Calculated properties

1. Ba$_{2}$MgCl$_{4}$I$_{2}$ (No. 139), under an applied pressure of 0.5 GPa: DFT-PBEsol volumetric change -2.173 %
2. Fe$_{2}$GeS$_{2}$Se (No. 7): DFT-PBEsol average electron effective mass 1.11 m_e
3. Nb$_{5}$SiC$_{6}$ (No. 157): DFT (r2SCAN) ΔE$_{f}$ -0.35 eV atom⁻¹
4. NbCo$_{6}$Ge$_{3}$Si$_{3}$ (No. 183): MACE-MPA-0 (machine-learned potential) ΔE$_{f}$ -0.34 eV atom⁻¹
5. NbMo3Se8 (Pmm2): DFT (LDA) density of states within about 0.4 eV of the Fermi energy 0.277 states/eV per atom
6. InGaSe$_{2}$ (No. 164): PBE+D3(BJ) hole effective mass (harmonic mean over directions) 0.139 m_e, Hill shear modulus 16.00 GPa, polycrystalline Young's modulus (Hill) 40.35 GPa, elastic constant C$_{11}$ 73.87 GPa, elastic constant C$_{12}$ 22.40 GPa
7. GaAlSbBi (No. 156), biaxially strained by +1.5% in the (0001) plane, cell otherwise fixed: DFT-PBE mean nearest-neighbour distance 2.748 angstrom, shortest bond length from Bi to its first coordination sphere 2.782 angstrom, largest Bi–ligand distance in the first coordination shell 2.803 angstrom
8. Mo$_{2}$Ta$_{2}$S$_{7}$Se (No. 156): optB88-vdW density of states within about 0.4 eV of the Fermi energy 0.338 states/eV per atom
9. 2H delafossite CuGaO$_{2}$: DFT-PBEsol (remark: without LO-TO splitting) highest-frequency Γ mode without LO–TO splitting 749 cm-1 [lab value: CuGaO2 (rhombohedral delafossite, R-3m): highest zone-centre phonon = 729 cm⁻¹ (Raman spectroscopy)]
10. Ga$_{2}$TeS (No. 187), -0.75% isotropic strain within the (0001) plane: PBE+D3(BJ) (remark: without LO-TO splitting) highest-frequency Γ mode without LO–TO splitting 314 cm-1
11. Au$_{4}$InSn (No. 5): DFT (LDA) (remark: doubtful: it includes the strain energy of another functional's geometry) ΔE$_{f}$ -0.09 eV atom⁻¹
12. ZrTi$_{3}$Nb$_{2}$N$_{6}$ (No. 123): PET-OMat-S (machine-learned potential) compression modulus 263 GPa